{"formula": "SnSb₂Te₄", "sg": "R-3m", "case": "+1.5% strain applied along the [1-100] axis", "xc": "rev-vdW-DF2", "volume [Å³/atom]": 32.8, "experiment": "unstrained SnSb2Te4 (R-3m): volume = 31.94 Å³/atom (diffraction)"}
{"formula": "Cu2SiTe3", "sg": "Imm2", "xc": "r²SCAN", "density of states within about 0.2 eV of the Fermi level [states/eV per atom]": 0.116, "shear modulus (Hill average) [GPa]": 27.69, "Young's modulus (Hill average) [GPa]": 71.74, "Poisson's ratio (Hill average)": 0.295, "longitudinal speed of sound in a polycrystal [km/s]": 4.081, "transverse speed of sound in a polycrystal [km/s]": 2.200}
{"formula": "calcium copper oxide (CaCuO₂)", "sg": "Cmmm", "case": "uniaxial [001] strain of +1.5%, laterally clamped", "xc": "vdW-DF-cx", "calculated band gap [eV]": 0.00, "experiment": "unstrained CaCuO2 (P4/mmm): band gap = 1.5 eV"}
{"formula": "rubidium niobium oxide (Rb₃NbO₄)", "sg": "I-42m", "xc": "SevenNet-l3i5+D3(BJ) (machine-learned potential)", "formation energy [eV/atom]": -2.14}
{"formula": "lithium barium copper oxide (LiBa₂CuO₄)", "sg": "P4/mmm", "xc": "N12", "formation energy [eV/atom]": -1.75}
{"formula": "Ni-Cu-Sn compound Ni₂Cu₇Sn₃", "sg": "Imm2", "xc": "optB86b-vdW", "calculated band gap [eV]": 0.00}
{"formula": "In₆S₂OSe₆", "sg": "Imm2", "xc": "SCAN", "remark": "doubtful: it includes the strain energy of another functional's geometry", "formation energy [eV/atom]": -0.70}
{"formula": "zirconium titanium cobalt germanide (ZrTi₃Co₂Ge₂)", "sg": "Pm", "xc": "r²SCAN", "reflectance at 589 nm [%]": 55.55, "refractive index at 589 nm": 3.462, "refractive index at 193 nm": 1.664, "extinction coefficient at 193 nm": 2.115}
{"formula": "Cu₂GaAlTe₂Se₂", "sg": "C2", "xc": "MACE-MPA-0+D3(BJ) (machine-learned potential)", "shear modulus (Hill average) [GPa]": 22.53, "Young's modulus (Hill average) [GPa]": 60.07, "Poisson's ratio (Hill average)": 0.333, "longitudinal speed of sound in a polycrystal [km/s]": 4.063, "transverse speed of sound in a polycrystal [km/s]": 2.032, "elastic Debye temperature [K]": 234.5}
{"formula": "Ta-W-Cu compound TaW₃Cu₂", "sg": "Cmmm", "case": "-1.5% strain applied along the [010] axis", "xc": "HISS", "density of states within about 0.2 eV of the Fermi level [states/eV per atom]": 0.514, "energy relative to the unstrained cell [meV/atom]": 2.609, "uniaxial stress, positive in tension [GPa]": -4.212}
{"formula": "Pb₃GeSe₄", "sg": "Pm", "case": "P1 site ordering", "xc": "LDA", "calculated band gap [eV]": 0.25}
{"formula": "Zn₆Se₄TeS", "sg": "C222", "xc": "GGA-PBEsol", "mean electron effective mass [m_e]": 0.10}
{"formula": "Zr-Sc-Fe-Cu compound Zr₂ScFe₂Cu", "sg": "I4mm", "case": "+3.6% isotropic strain within the (110) plane", "xc": "PET-OMAD-S (machine-learned potential)", "volume [Å³/atom]": 16.3}
{"formula": "C₄H₁₀NO₅Re", "sg": "Pca2₁", "case": "external pressure of 2 GPa", "xc": "r2SCAN+D3(BJ)", "volume [Å³/atom]": 8.4, "experiment": "C4H10NO5Re (Pca21) at ambient pressure: volume = 9.40 Å³/atom (100 K, diffraction)"}
{"formula": "Ga₂S₂Te", "sg": "R-3m", "xc": "TM", "density of states within about 0.2 eV of the Fermi level [states/eV per atom]": 0.230}
{"formula": "TaMo₂S₂Se₄", "sg": "P3m1", "xc": "rev-vdW-DF2", "density of states within about 0.2 eV of the Fermi level [states/eV per atom]": 0.315}